Calculated properties

Q: What does r2SCAN meta-GGA give for CaCu5-type SrCu$_{5}$?
A: The volume is 15.6 Å³/atom.
Experiment gives it a volume of 16.21 Å³/atom (diffraction).

Q: What does r2SCAN meta-GGA give for La4GeTe3 (I4/mmm)?
A: The volume is 33.6 Å³/atom.